InGa2P3 (I-4m2), uniaxial [100] strain of -1.2% by GFN1-xTB (tight binding) -> atomic volume 23.3 Å3/atom
Ti2ZrCN2 (P3m1), uniaxial [1-100] strain of +1% by DFT-r2SCAN -> atomic volume 10.7 Å3/atom
MgSnAs2 (Ima2) by DFT-PBE -> atomic volume 23.0 Å3/atom
Au2Sb (P4/nmm) by PET-OMat-S (machine-learned potential) -> atomic volume 21.3 Å3/atom
ordered NiGe0.5Si0.5 (Pmm2) by DFT-r2SCAN -> atomic volume 12.2 Å3/atom
PbCdTe2 (Imma) by DFT-PBEsol -> atomic volume 30.2 Å3/atom
SiGe3C4 (P-43m), +2% uniaxial strain along [001] by r2SCAN+D3(BJ) -> atomic volume 11.5 Å3/atom
TaSi4C5 (P3m1), +0.75% biaxial strain in the (0001) plane by PET-OMat-S (machine-learned potential) -> atomic volume 11.4 Å3/atom
TiNbN2 (P-6m2) by MACE-MPA-0 (machine-learned potential) -> atomic volume 10.2 Å3/atom
ordered Ba0.2Sr0.8 (R-3m) by DFT-r2SCAN -> atomic volume 58.4 Å3/atom
MgHgZn2Te4 (P-4m2) by PET-OMat-S (machine-learned potential) -> atomic volume 32.5 Å3/atom
Co3PtGeSi3 (R3), +0.75% equibiaxial strain in (11-20) by DFT-PBE -> atomic volume 12.3 Å3/atom
2H-NbS2, pressure: 4 GPa by rev-vdW-DF2 -> atomic volume 18.2 Å3/atom
Fe6GaBi (P-6m2), no spin by DFT-PBE -> atomic volume 12.6 Å3/atom
InGaSb2 (P3m1), -2.4% biaxial strain in the (10-10) plane by DFT-PBEsol -> atomic volume 30.6 Å3/atom
LiIr (P-6m2) by DFT-PBE -> atomic volume 13.5 Å3/atom; vs experimental value: volume = 13.36 Å³/atom (diffraction)